{"compound": "orthorhombic CaMnO3", "system": "(100) surface, 10.6-Å-thick slab", "method": "DFT-LDA", "remark": "not the ground state", "largest atomic spin magnetic moment [μB]": 2.561}
{"compound": "TiO2", "system": "(001)-oriented film, t ≈ 14 Å, outermost O atoms replaced with S", "method": "SCAN", "electron affinity (EA) [eV]": 5.2}
{"compound": "PbSrNb2O6", "space_group": "I-42m", "method": "DFT (PBE)", "density of states within about 0.2 eV of the Fermi energy [states/eV per atom]": 0.330}
{"compound": "half-Heusler NiMnSb", "space_group": "F-43m", "method": "DFT (PBEsol)", "density of states within about 0.4 eV of the Fermi energy [states/eV per atom]": 0.294, "spin polarization ratio near the Fermi energy [%]": 64.50, "largest atomic spin magnetic moment [μB]": 3.614, "experiment": "ordered moment = 3.85 μB (half-Heusler, for Mn, spin moment only, XMCD sum rules)"}
{"compound": "NiCu6", "space_group": "C2/m", "method": "DFT (PBEsol)", "formation energy [eV atom⁻¹]": 0.0}
{"compound": "NaLiVBiO6", "space_group": "R3", "method": "DFT (PBEsol)", "remark": "doubtful", "electron band mass [m_e]": 0.60}
{"compound": "Co2NiSi6", "space_group": "I4/mmm", "system": "(100) surface, 3.8-Å-thick slab", "method": "DFT (PBE)", "density of states within about 0.2 eV of the Fermi energy [states/eV per atom]": 0.485}
{"compound": "antifluorite Li2O", "method": "HSE06@PBE", "calculated maximum bandgap in the neighbourhood of the Fermi energy [eV]": 6.608, "calculated energy of the lowest unoccupied state relative to the highest occupied state [eV]": 6.608, "experiment": "optical gap = 6.6 eV (optical absorption)"}
{"compound": "AlYO3", "space_group": "P3m1", "system": "(11-20) surface, 5.0-Å-thick slab", "method": "DFT-LDA", "electron affinity (EA) [eV]": 3.0}
{"compound": "Sc3BiS2Se2Te2", "system": "ultrathin sheet", "method": "DFT-LDA", "remark": "doubtful", "orientationally averaged effective hole mass (harmonic average) [m_e]": 0.260}
{"compound": "D0c Pt3Al", "system": "neutral platinum on the aluminum site (PtAl), 32-atom simulation cell, Pt-rich chemical potentials", "method": "r2SCAN meta-GGA", "E_f [eV]": 1.0}
{"compound": "B20 CoSi", "space_group": "P213", "system": "neutral Co-on-Si antisite, 32-atom cell, Si-rich", "method": "MACE-MPA-0 (machine-learned potential)", "E_f [eV]": 2.8}
{"compound": "Sr3LaSi8", "space_group": "R32", "system": "arsenic on the silicon site (AsSi) (site 1 of 2), 1-in-16 replacement", "method": "DFT (PBE)", "density of states within about 0.4 eV of the Fermi energy [states/eV per atom]": 0.349}
{"compound": "ordered Si0.25Ge0.75", "space_group": "P3m1", "method": "DFT (PBE)", "average volume per atom [Å³ per atom]": 23}
{"compound": "GaB2P3", "space_group": "P3m1", "system": "Se substituting for P (next to 1 B), 1 in 12", "method": "DFT (PBEsol)", "substitutional energy [eV]": 0.8}
{"compound": "Au5CuSn6", "space_group": "P-3m1", "method": "PET-OMAD-S (machine-learned potential)", "stiffness matrix element C44 [GPa]": 28.98}